DFT results

4H-SnS₂, atomically thin sheet, 4 layers / PBE+D3(BJ) / computed energy gap: 1.28 eV; vs expt.: bulk SnS2 (4-layer polytype, P63mc): band gap 2.22 eV (optical absorption)
Si5CGe4 (Imm2), (100) surface, 3.7 Å film / PBEsol0 / computed energy gap: 1.74 eV
W3MoS6Se2 (Cm), sheet, 1 layer / LDA / directionally averaged hole effective mass (harmonic mean): 0.489 m_e
orthorhombic Ba₂CaHf₃O₉ (Amm2) / LDA (remark: doubtful: it includes the strain energy of another functional's geometry) / formation enthalpy: -3.71 eV atom⁻¹